formula  space group  system  measured  theory  remark  result
BaNi2P2  I4/mmm  biaxial ε∥ = +3.6%, (001) plane  -  r2SCAN  -  density of states within about 0.2 eV of the Fermi level 0.654 states/eV per atom; energy relative to the unstrained cell 16.93 meV/atom; mean in-plane stress, positive in tension 4.294 GPa
MgRuCuSn  F-43m  -  -  PBEsol  -  density of states within about 0.2 eV of the Fermi level 0.508 states/eV per atom; mean Fermi velocity 5.948 10⁵ m/s; shear modulus (Hill average) 34.19 GPa; Young's modulus (Hill average) 94.58 GPa; elastic constant C11 144.9 GPa; elastic constant C12 129.9 GPa
Au3B2  R-3c  in the Pt3B2 lattice  -  vdW-DF-C09  -  density of states within about 0.2 eV of the Fermi level 0.340 states/eV per atom
Ca4Pd4ZnHg  C2/m  -  -  r2SCAN  -  density of states within about 0.2 eV of the Fermi level 0.412 states/eV per atom
In3NAsSb  P3m1  -1% uniaxial strain along [1-100]  -  HSE12  -  density of states within about 0.2 eV of the Fermi level 0.119 states/eV per atom
AgSb2  P-3m1  in the CdSb2 lattice  -  r2SCAN  -  density of states within about 0.2 eV of the Fermi level 0.437 states/eV per atom; mean Fermi velocity 8.209 10⁵ m/s; Drude plasma energy (mean over directions) 6.084 eV; Drude plasma energy (in the basal plane) 6.338 eV; Drude plasma energy (along c) 5.541 eV; resistivity times mean free path, ρλ (mean over directions) 13.35 10⁻¹⁶ Ω m²
SrPdAuAg  I-4m2  on the lattice of CaPdAuAg  -  r2SCAN  -  density of states within about 0.2 eV of the Fermi level 0.228 states/eV per atom; mean Fermi velocity 8.942 10⁵ m/s; Drude plasma energy (mean over directions) 5.142 eV; Drude plasma energy (in the basal plane) 5.212 eV; Drude plasma energy (along c) 4.999 eV; resistivity times mean free path, ρλ (mean over directions) 17.23 10⁻¹⁶ Ω m²
TaVSn2  I4mm  -  -  AM05  -  density of states within about 0.2 eV of the Fermi level 0.837 states/eV per atom; mean Fermi velocity 3.181 10⁵ m/s
scandium digermanide  Cmcm  biaxial ε∥ = +1%, (001) plane  -  HSE12s  -  density of states within about 0.2 eV of the Fermi level 0.363 states/eV per atom; energy relative to the unstrained cell 1.874 meV/atom; mean in-plane stress, positive in tension 1.626 GPa
Ga4N3As  Pmm2  -  -  optB88-vdW  -  density of states within about 0.2 eV of the Fermi level 0.090 states/eV per atom
Ta4C  I41/amd  in the V4C lattice  -  PBEsol  -  density of states within about 0.2 eV of the Fermi level 0.606 states/eV per atom
Sc2In2O  R-3m  -  -  HSE06  -  density of states within about 0.2 eV of the Fermi level 0.347 states/eV per atom
CaAuGa6  P4/mmm  -  -  PBEsol+SOC  -  density of states within about 0.2 eV of the Fermi level 0.265 states/eV per atom
Ti5Nb  P-62m  -  -  HSE06  -  density of states within about 0.2 eV of the Fermi level 0.955 states/eV per atom
TiMo2Sb  P42/mmc  -  -  r2SCAN  -  density of states within about 0.2 eV of the Fermi level 0.509 states/eV per atom
ordered Hf0.5Zr0.5W2  F-43m  -  -  r2SCAN  -  density of states within about 0.2 eV of the Fermi level 0.384 states/eV per atom; Drude plasma energy (mean over directions) 4.599 eV; resistivity times mean free path, ρλ (mean over directions) 15.95 10⁻¹⁶ Ω m²
ordered Hf0.5Zr0.5Rh3  P4/mmm  -  -  r2SCAN+SOC  -  density of states within about 0.2 eV of the Fermi level 0.793 states/eV per atom
MoPt2-type VPt2  -  -  -  HSE06  -  density of states within about 0.2 eV of the Fermi level 0.483 states/eV per atom; mean Fermi velocity 6.627 10⁵ m/s
L12 AgCu3  Pm-3m  -  -  HSEsol  doubtful  density of states within about 0.2 eV of the Fermi level 0.288 states/eV per atom; mean Fermi velocity 10.59 10⁵ m/s
NbRuPdCu  Pmmm  in the NbRuNiCu lattice  -  vdW-DF2  -  density of states within about 0.2 eV of the Fermi level 0.345 states/eV per atom; mean Fermi velocity 4.102 10⁵ m/s
Ag5Al  P4/mmm  at p = 6 GPa  -  r2SCAN+SOC  -  density of states within about 0.2 eV of the Fermi level 0.265 states/eV per atom
ScCu4Au  F-43m  in the ScNi4Au lattice  -  PBEsol  -  density of states within about 0.2 eV of the Fermi level 0.558 states/eV per atom
TaWMo2As4  Pmm2  in the TaWMo2P4 lattice  -  HSE06  -  density of states within about 0.2 eV of the Fermi level 0.343 states/eV per atom
MgYCo4  F-43m  -  ordered moment = 1 μB (for Co, spontaneous magnetization per Co atom)  HSE12s  -  density of states within about 0.2 eV of the Fermi level 0.499 states/eV per atom; spin polarisation near the Fermi level -9.79 %; largest spin moment on one atom 2.261 μB